Calculated properties

compound, space group, measured, theory, remark, result
V3Si, "P42/n, No. 86", -, r²SCAN, -, largest atomic moment 0.52 μB; magnetisation 0.00 T; size of the spin polarisation at Fermi level 0.00 %; lead of parallel spins over the best other order -11 meV per magnetic atom
Ni3PdSi4, "P21/m, No. 11", -, r²SCAN, -, phonon-limited resistivity at 300 K along the best direction in r2SCAN 12.20 μΩ cm
RbAu3Cd5, "Cmcm, No. 63", -, r²SCAN, -, shear modulus 13 GPa; Young's modulus 37 GPa
ordered Ta0.2Nb0.8C, "Immm, No. 71", -, r²SCAN, -, volume 11.2 Å³/atom
SrGaGe, "P63/mmc, No. 194", -, r²SCAN, -, logarithmic mean energy of the phonons that couple in r2SCAN 10.5 meV; London penetration depth without defects in r2SCAN 91 nm; coherence length without defects in r2SCAN 105 nm; spread of the superconducting gap over the Fermi surface in r2SCAN 38 %; product of λ and the phonons' mean square energy in r2SCAN 111 meV²
GaAsO4, "C2221, No. 20", "GaAsO4 (P3121): volume = 13.61 Å³/atom (173 K, diffraction)", HSE, -, volume 15.8 Å³/atom
Ca2FeAlO5, "Ima2, No. 46", -, r2SCAN+U, without LO-TO splitting, highest zone-center phonon frequency 805 cm-1
Ba3SrNb2O9, "P-3m1, No. 164", -, "r2SCAN, of the electrons alone, at long wavelengths", -, birefringence 0.082; refractive index 2.057
Mg2InSbO6, "R3, No. 146", -, HSE, -, volume 11.2 Å³/atom
ordered Hf0.25Zr0.75, "P63/mmc, No. 194", -, "derived from Eliashberg theory (on r2SCAN's linear response, with PBEsol's spin-orbit correction)", -, depairing current density without defects 5.34 MA/cm²
Sc4CoNi2(001) surface, "I4/mmm, No. 139", -, r²SCAN, -, work function 3.43 eV
BiScO3, R3c, -, r²SCAN, -, density 7.27 g/cm³; energy above competing phases 27 meV/atom; cohesive energy 5.51 eV/atom